Calculated properties

## KCu3Te3 (Pm-3n)
DFT (r2SCAN) results
frequency of the highest optical mode at q = 0 neglecting LO–TO splitting: 220 1/cm
frequency of the lowest-lying optical mode: 41 1/cm
frequency of K vibrating in phase with its periodic images: 45 1/cm

## Sc2H3Cl2 (R-3m)
r2SCAN+rVV10 results
density: 2.98 g/cc
E_compound − E_competing phases: 104 meV per atom
energy of cohesion: 3.90 eV/atom
D(EF): 0.43 per eV per atom

## Ba6Ti5GeO18 (Amm2)
r2SCAN+rVV10 results
enthalpy of formation: -3.31 eV/atom

## Ce2AsON (P3m1)
DFT (r2SCAN) results
magnetic moment: 0.00 μ_B/atom

## tetragonal lanthanum oxychloride (P4/nmm)
r2SCAN+rVV10 results
magnetic moment: 0.00 μ_B/atom

## Cu2OF2 (C2/c)
DFT (r2SCAN) results
highest magnetic moment on any atom: 0.64 Bohr magnetons
saturation magnetic polarisation Js: 0.00 T
energy by which FM order is favored over the best competing order: -41 meV per magnetic atom

## TaCO4 (Cmmm)
r2SCAN+rVV10 results
density: 4.70 g/cc
E_compound − E_competing phases: 84 meV per atom
energy of cohesion: 6.84 eV/atom

## ordered PbTe0.75S0.25 (Pm-3m)
r2SCAN+rVV10 results
enthalpy of formation: -0.47 eV/atom

## ordered K0.5Na0.5IO3 (R3)
DD-r2SCANH with spin-orbit coupling results
minimum direct energy gap less the fundamental gap with the dielectric-dependent hybrid DD-r²SCANH: 0.05 eV

## YPt2B (P6222)
DFT (r2SCAN) results
enthalpy of formation: -1.10 eV/atom

## cubic perovskite cesium tin bromide
a symmetry test for piezoelectricity results
maximum shear-mode piezoelectric charge coefficient: 0.0 pC/N

## Li5S2Br (P3m1)
DFT (r2SCAN) results
density: 2.07 g/cc
E_compound − E_competing phases: 35 meV per atom
energy of cohesion: 3.42 eV/atom

## YRuAsO (P4/nmm), wavelength: 633, thickness: 10
PBEsol, from the optical spectrum results
Drude plasma frequency: 2.80 eV

## HgAl2S4 (I-4)
DFT (r2SCAN) results
mean atomic volume: 22.8 Å3/atom
expt.: volume 22.07 Å³/atom (diffraction)

## Li2Pd3H3 (I4/mmm)
DFT (r2SCAN) results
magnetic moment: 0.00 μ_B/atom

## Chevrel-phase YMo6S8 (R-3)
DFT (r2SCAN) results
solar absorptance of a flat surface: 60 %
localized surface plasmon resonance quality factor −ε1/ε2 at 633 nm: 0.00
633 nm reflectivity: 46 %
visible light transmittance of a film 10 nm thick: 25 %
difference in %R between polarizations (λ = 633 nm): 5 points
second-largest principal plasma energy ħω_p as a fraction of the largest: 0.47

## LiBaSb (Pnma)
r2SCAN+rVV10 results
enthalpy of formation: -1.14 eV/atom

## CsBeI3 (Immm)
DFT (r2SCAN) results
ion-clamped dielectric constant (r²SCAN): 3.37

## Li2CoRhS4 (P-3m1), temperature: 300, bands: hse06, carriers: holes, doping: 19
strained cells' stresses (r2SCAN) results
longitudinal elastic constant cl (input to AMSET): 140 GPa

## Mg7TaO5N3 (P4mm)
r2SCAN+rVV10 results
density: 5.09 g/cc
E_compound − E_competing phases: 32 meV per atom
energy of cohesion: 5.48 eV/atom

## LiCH3S (P21/m)
r2SCAN+D4 results
magnetic moment: 0.00 μ_B/atom

## Ta2BS2 (R-3m)
r2SCAN+rVV10 results
enthalpy of formation: -1.07 eV/atom

## LiBaP (P63/mmc)
hybrid DFT (HSE06) results
theoretical direct gap Eg^dir: 1.68 eV

## In2Te (P-3m1)
linear response in PBEsol results
electron-phonon coupling parameter λel-ph: 0.60

## Lu2RuTl (P4/mmm)
DFT (r2SCAN) results
magnetic moment: 0.00 μ_B/atom

## Rb2GeS3 (C2/m), temperature: 300
Boltzmann equation in PET-MAD, on a structure that the potential relaxed and DFT didn't results
mean LTC at room temperature (phonon Boltzmann equation, machine-learned force field): 0.54 W/mK
largest principal value of the lattice thermal conductivity tensor at room temperature (machine learning interatomic potential, phonon BTE): 0.62 W/mK
lowest directional lattice thermal conductivity at room temperature from the Boltzmann transport equation with a machine-learning interatomic potential: 0.43 W/mK
lattice thermal conductivity anisotropy ratio κ_max/κ_min at room temperature (BTE, machine-learned potential): 1.46
κL,avg (300 K, isotopically pure, BTE, MLIP): 0.55 W/mK
MLIP-predicted mean relative line width of the phonon modes at room temperature from the Peierls-Boltzmann equation: 7.6 %

## Al2CF2 (R3m)
r2SCAN+D4 results
magnetic moment: 0.00 μ_B/atom

## BiCrF6 (R-3)
r2SCAN+U results
remark: the magnetic order is undecided
magnetic moment: 0.38 μ_B/atom

## Cd3I4BrCl (Pmmn)
r2SCAN+rVV10 results
enthalpy of formation: -0.80 eV/atom

## PtCuBe4 (F-43m)
DFT (r2SCAN) results
enthalpy of formation: -0.42 eV/atom

## CsInBr2Cl (I4/mmm)
hybrid DFT (HSE06) results
theoretical band-gap energy: 1.36 eV

## Li2Mg2PN (R-3m)
hybrid DFT (HSE06) results
theoretical band-gap energy: 0.00 eV